First-principles data

| compound | symmetry | system | method | remark | result | measured |
|---|---|---|---|---|---|---|
| K2NiF4-type Ca2SiO4 | I4/mmm | +2.4% uniaxial strain along [110], other dimensions held | WC | - | calculated smallest direct gap 5.011 eV | - |
| CaAg2Te2 | P-3m1 | - | r2SCAN | - | CBM effective mass 0.15 m0 | - |
| KTe | Pbam | -2.4% biaxial strain in the (001) plane, other dimensions held | PBEsol | - | elastic strain energy 5.113 meV atom⁻¹; mean in-plane stress (negative in compression) -1.066 GPa | - |
| NaBeP | P-6m2 | - | r2SCAN | doubtful | harmonic average of the effective mass of holes over crystal directions 0.609 m0 | - |
| SiN2 | Pa-3 | +2% uniaxial strain along [111] | r2SCAN+D3(BJ) | - | static dielectric constant κ 10.8 | - |
| VPt2 | Cmcm, no. 63 | - | r2SCAN | - | E_f -0.54 eV atom⁻¹ | VPt2 (Immm): formation enthalpy = -111.6 kJ/mol, or -0.3856 eV/atom (direct synthesis calorimetry at 1473 K) |
| Ga3Al2N3As2 | R3m, no. 160 | - | PBEsol | - | frequency of the lowest Γ-point optical mode (negative values denote imaginary frequencies) 46.26 cm⁻¹ | - |
| KHBr2 | I4/mcm, no. 140 | - | r2SCAN | - | harmonic average of the effective mass of holes over crystal directions 1.069 m0 | - |
| K3ScCl6 | R-3 | - | HSE12 | doubtful | CBM effective mass 4.72 m0 | - |
| NaAgLiSb | P6_3mc, no. 186 | +1% biaxial strain in the (0001) plane | AM05 | - | frequency of the lowest Γ-point optical mode (negative values denote imaginary frequencies) 30.89 cm⁻¹ | - |
| SrScAu2Ga2 | P-3m1, no. 164 | - | r2SCAN+SOC | - | mean atomic volume 21.5 A^3/atom | - |
| ZrMoSe3Te | P3m1, no. 156 | at 4 GPa | rVV10 | - | N(E) within ~0.2 eV of E_F 0.553 states/eV per atom | - |